Relaxed structures from a DFT study of interstitial Cu in GeSe (Pnma)

They can include metastable forms and reference structures, such as a clean host or a free molecule. Learned potentials proposed many of the starting structures, and made any amorphous part.

A periodic cell (CuGe24Se24, atomic moments summing to 0.5 μB), relaxed in r2SCAN+rVV10:
49
Lattice="0 -3.7969 -9.0978 0 -11.3908 0 -10.9665 0 -4.5489" pbc="T T T"
Se -9.449 -12.33 -11.455
Se -9.332 -8.532 -11.499
Se -9.298 -4.723 -11.501
Ge -6.836 -8.509 -10.868
Ge -6.827 -4.708 -10.865
Ge -7.064 -12.301 -10.689
Ge -1.334 -12.363 -9.563
Ge -1.325 -8.533 -9.581
Ge -1.371 -4.777 -9.571
Se -7.194 -6.622 -9.207
Se -3.859 -12.374 -9.067
Se -7.225 -10.384 -9.133
Se -3.818 -8.58 -9.055
Se -3.866 -4.811 -9.052
Se -7.199 -2.832 -9.129
Ge -9.695 -6.619 -8.601
Ge -9.731 -10.434 -8.547
Ge -9.695 -2.844 -8.502
Ge -4.125 -10.472 -7.363
Ge -4.206 -2.895 -7.398
Ge -4.145 -6.717 -7.338
Se -9.283 -12.312 -6.868
Se -9.353 -8.508 -6.935
Se -9.239 -4.739 -6.869
Se -1.626 -10.474 -6.832
Se -1.621 -6.64 -6.789
Se -1.729 -2.886 -6.767
Ge -6.847 -8.497 -6.409
Ge -6.758 -12.314 -6.277
Ge -6.729 -4.687 -6.292
Ge -0.989 -8.525 -5.236
Ge -1.348 -12.351 -5.115
Ge -1.342 -4.756 -5.084
Se -7.215 -6.642 -4.654
Se -7.166 -10.363 -4.641
Se -7.096 -2.811 -4.586
Se -3.815 -12.364 -4.523
Se -3.801 -4.815 -4.495
Se -3.581 -8.573 -4.431
Ge -9.666 -10.429 -4.065
Ge -9.746 -6.65 -4.062
Ge -9.611 -2.834 -4.107
Cu -5.884 -8.477 -3.578
Ge -4.081 -10.481 -2.788
Ge -4.127 -2.892 -2.85
Ge -4.053 -6.684 -2.738
Se -1.617 -10.486 -2.16
Se -1.659 -2.866 -2.185
Se -1.571 -6.655 -2.14
